| Formula | Space group | System | expt. | Theory | Remark | ω_max(Γ) [cm⁻¹] |
|---|---|---|---|---|---|---|
| NiAu2Zn | #123 | - | - | MACE-MPA-0 (machine-learned potential) | without LO-TO splitting | 174 |
| LiSnAs | #166 | - | - | SOGGA | without LO-TO splitting | 338 |
| Sr2PdIn3 | Cm | - | - | DFT-PBEsol | without LO-TO splitting | 149 |
| 3R-Ta2CS2 | #166 | - | - | r2SCAN+D3(BJ) | without LO-TO splitting | 603 |
| CoNi2Zn3 | #123 | - | - | DFT-PBEsol | without LO-TO splitting | 264 |
| CsCl | P63/mmc | - | CsCl (Pm-3m): highest zone-centre phonon 101 cm⁻¹ (film, far-infrared transmission) | PET-OMat-S (machine-learned potential) | without LO-TO splitting | 129 |
| PbTiO3 | #11 | (100) in-plane biaxial strain of -3% | unstrained PbTiO3 (tetragonal, P4mm): highest zone-centre phonon 794 cm⁻¹ (single crystal, A1(LO3) mode, Raman) | DFT (r2SCAN) | without LO-TO splitting | 815 |
| Li7TaO6 | #146 | -2.4% uniaxial strain parallel to [0001] | - | DFT (r2SCAN) | without LO-TO splitting | 764 |
| PdNiGe | #129 | +1.5% strain along [110], no Poisson relaxation | - | hybrid DFT (HSE06) | without LO-TO splitting | 295 |
| Ba2Ag3P | #25 | - | - | DFT-PBEsol | without LO-TO splitting | 261 |
| Zn5S3Te2 | #5 | - | - | DFT (r2SCAN) | without LO-TO splitting | 309 |
| Ti3Co2Cu | #123 | - | - | DFT (r2SCAN) | without LO-TO splitting | 293 |